Simulation summary

Within DFT-r2SCAN, CsMgCrF6 (Imma) is found to have a largest on-site spin moment of 2.870 μB.
Experimentally, AcCl3 (P63/m) has a volume of 28.74 Å³/atom (diffraction). Within PET-OMat-S (machine-learned potential), AcCl₃ (P6₃/m, hexagonal) is found to have a V/N of 29.7 Å^3/atom.